GGA-PBEsol predicts that the hexagonal yttrium oxide(11-20) surface (space group P-3m1) (5.5 Å slab) has an electron affinity (EA) of 1.71 eV. As measured, Y2O3 (Ia-3) has an electron affinity of 1.84 eV. GGA-PBE gives the (101) surface of LaMn2Ge2 (space group I4/mmm) (3.8 Å film) a density of electronic states g(E) within roughly 0.2 eV on either side of the Fermi level of 0.875 states/eV per atom, a spin polarisation in the vicinity of the Fermi level of -20.60 % and a maximum spin magnetic moment on a single atom of 3.244 μB. HSE06@PBE gives monoclinic CaZrTa2O8 (space group C2) a calculated widest gap in the density of states around E_F of 5.511 eV and a calculated electronic gap between occupied and empty levels of 5.511 eV. MACE-MPA-0 (machine-learned potential) gives monoclinic Sc3AlGa2N6 (space group C2/m) a bulk modulus B of 177 GPa. rVV10 gives the monoclinic Sb2SSeTe(010) surface (space group P21/m) (6.1 Å slab) (remark: doubtful: it includes the strain energy of another functional's geometry) a γ_surf of 0.57 J m-2. GGA-PBE gives 1T-platinum diselenide (space group P-3m1) a DOS at E_F of 0.259 states/eV per atom and a mean Fermi speed of 4.050 10⁵ m/s. rSCAN predicts that monoclinic SnSi2CGe2 (space group Cm) has a density of electronic states g(E) within roughly 0.4 eV on either side of the Fermi level of 0.129 states/eV per atom. GGA-PBE predicts that a neutral Si vacancy (next to 3 Co, 1 Ni and 6 Si) in orthorhombic Co3NiSi8 (space group Pmmm) (24-atom simulation cell) has a density of electronic states g(E) within roughly 0.4 eV on either side of the Fermi level of 0.347 states/eV per atom. GGA-PBEsol predicts that orthorhombic ordered Ge0.5Si0.5O2 (space group C2221) has a mean atomic volume of 14.6 Å3/atom. GGA-PBE predicts that the tetragonal Mn2NiAg(110) surface (space group P4/mmm) (4.1 Å slab) has an E_vac − E_F of 4.15 eV. PET-OMAD-S (machine-learned potential) gives the cubic MoAl12(001) surface (space group Im-3) (7.6 Å slab) a γ_surf of 1.25 J m-2. vdW-DF-cx predicts that Sb2SeTe2 (space group R3m) has a calculated electronic band gap of 0.16 eV. When Sb2SeTe2 (alloy, R-3m) is measured, the band gap is 0.24 eV (300 K, infrared transmission). GGA-PBE predicts that the hexagonal MgIn5(10-10) surface (space group P-62m) (15.1 Å slab) has an E_vac − E_F of 3.86 eV. GGA-PBEsol gives Zn substituting for Tl in BaMg2Tl (space group Fm-3m) (1 in 8) a density of electronic states g(E) within roughly 0.4 eV on either side of the Fermi level of 0.412 states/eV per atom. GGA-PBE predicts that a neutral Si vacancy (site 2 of 2) in trigonal MoSi2C3 (space group P3m1) (24-atom simulation cell) has a density of electronic states g(E) within roughly 0.4 eV on either side of the Fermi level of 0.313 states/eV per atom. GGA-PBEsol gives a (100) slab of LaCoSi (~8 Å thick, indexed on the ordered crystal's axes) an E_vac − E_F of 3.06 eV. r²SCAN predicts that the (001) surface of rock-salt CsBr (space group Fm-3m) (3.6 Å film) (remark: doubtful: it includes the strain energy of another functional's geometry) has a γ_surf of 0.10 J m-2. LDA predicts that PbCdSeTe (space group R3m) has a formation energy per atom of -0.38 eV atom⁻¹. PET-OMAD-S (machine-learned potential) predicts that the trigonal In5GaN6(10-10) surface (space group P31m) (10.4 Å slab) has a γ_surf of 1.45 J m-2. PET-MAD-S 1.6 (machine-learned potential) predicts that hexagonal aluminum diboride (AlB2) (space group P6/mmm) has a mean atomic volume of 8.4 Å3/atom. PET-OMat-S (machine-learned potential) gives trigonal Al3NPAs (space group P3m1) a formation energy per atom of -0.51 eV atom⁻¹. LDA predicts that a P-on-S substitution (next to 3 Ta) in trigonal TaWS2Se2 (space group P3m1) (on 1 of 8 sublattice sites) (remark: doubtful: it includes the strain energy of another functional's geometry) has a substitution energy of 2.17 eV. GGA-PBE gives the fcc gold(111) surface (7.0 Å slab) an E_vac − E_F of 5.32 eV. As measured, the (111) surface of Au (Fm-3m) has a work function of 5.31 eV (fcc, (111) face). GGA-PBE gives the (110) surface of zinc-blende CdS (space group F-43m) (14.5 Å film) an ionization potential (IP) of 5.98 eV. Experimentally, CdS (phase not stated) has an ionisation energy of 6.7 eV (single crystal, (110) face, 1x1 surface). GGA-PBEsol predicts that a neutral Mo vacancy (site 1 of 2) in delta-molybdenum mononitride (space group P63mc) (supercell size: 32 atoms, chemical potential limit: Mo-rich) has a ΔE_f of 1.41 eV. GGA-PBE gives monoclinic Sc2InAl2N5 (space group Cm) a length of lattice vector a of 10.25 Å, a b lattice parameter of 3.085 Å and a lattice parameter c of 7.661 Å. PBE+D3(BJ) predicts that a neutral Se vacancy (site 2 of 5) in trigonal ordered Hf0.2Ti0.8Se2 (space group P-3m1) (45-atom simulation cell) has a density of electronic states g(E) within roughly 0.4 eV on either side of the Fermi level of 0.374 states/eV per atom. GFN1-xTB (tight binding) gives trigonal GeSi14C (space group P3m1) a density of electronic states g(E) within roughly 0.4 eV on either side of the Fermi level of 0.098 states/eV per atom. PET-OMat-S (machine-learned potential) predicts that a sheet of Mo4Se5S3 has a formation energy per atom of -0.77 eV atom⁻¹. GGA-PBEsol gives zinc-blende InSb (space group F-43m) a formation energy per atom of -0.07 eV atom⁻¹. When it is measured, the formation enthalpy is -30.5 kJ/mol (cubic, 298 K). HSE06+D3(BJ) gives the (110) surface of zinc-blende HgSe (space group F-43m) (19.9 Å film) a calculated smallest direct gap of 0.515 eV. Experimentally, bulk HgSe (F-43m) has a band gap of 0.0 eV (zero-gap material). GGA-PBE gives rhombohedral ordered Hf0.2Zr0.8N (space group R-3m) a density of electronic states g(E) within roughly 0.4 eV on either side of the Fermi level of 0.326 states/eV per atom.